| Formula | Symmetry | Case | Theory | Remark | Result | experiment |
|---|---|---|---|---|---|---|
| R8 Si | - | Ga$_{\mathrm{Si}}$ (site 1 of 2), sublattice concentration 1/32 | PET-OMat-S (machine-learned potential) | - | substitution energy 0.46 eV | - |
| Ga2Al4P2SbAs3 | P1 | - | r²SCAN | - | hole mass (harmonic mean over directions) 0.253 m_e; energy of mixing from GaAl2PAs2 and GaAl2PSb2 in the Cm structure 8.827 meV/atom | - |
| monoclinic CoGe (100) surface | - | 5.8-Å-thick slab | GGA-PBE | - | surface energy 1.68 J/m² | - |
| orthorhombic GeS | Pnma | sheet, 2 layers | DFT-LDA | - | ionization energy 4.83 eV | GeS (orthorhombic (GeS-type, Pnma)): ionisation energy 5.7 eV (photoemission) |
| orthorhombic Co$_{3}$NiSi$_{8}$ | Cmmm | Ni$_{\mathrm{Si}}$[0] (next to 2 Co and 2 Ni), supercell size: 24 atoms | GGA-PBEsol | - | mean outward shift of the defect site's first shell of neighbours 0.040 Å; largest shift of a host atom 0.042 Å | - |
| TiSiC2 | P63mc | (10-10) surface, 13.8 Å film | GGA-PBE | - | ionization energy 3.31 eV | - |
| rutile SnO$_{2}$ (001) surface | P4$_{2}$/mnm | 8.0-Å-thick slab | vdW-DF-cx | - | ionization energy 6.55 eV | SnO2 (P42/mnm): ionisation energy 7.9 eV (valence band maximum relative to vacuum) |
| niccolite (NiAs) | - | (11$\bar{2}$0) surface plane, 3.6-Å-thick slab | vdW-DF-C09 | - | work function 4.66 eV | - |
| ordered Al$_{0.75}$Ga$_{0.25}$Te$_{0.25}$Se$_{0.25}$S$_{0.5}$ | - | nanosheet | GGA-PBEsol | doubtful | ionization energy 5.00 eV | - |
| trigonal ordered ZnS$_{0.75}$Se$_{0.25}$ (11$\bar{2}$0) surface | P3m1 | 3.8-Å-thick slab | GGA-PBEsol | - | surface energy 0.37 J/m² | - |
| orthorhombic TiSiGe (110) surface | F222 | 6.4-Å-thick slab | GGA-PBE | - | density of states within about 0.2 eV of the Fermi level 0.485 states/eV per atom | - |
| tetragonal GeS$_{2}$ | P4$_{2}$/nmc | nanosheet, 3-layer slab | PBE+D3(BJ) | - | cleavage energy 0.33 J/m² | - |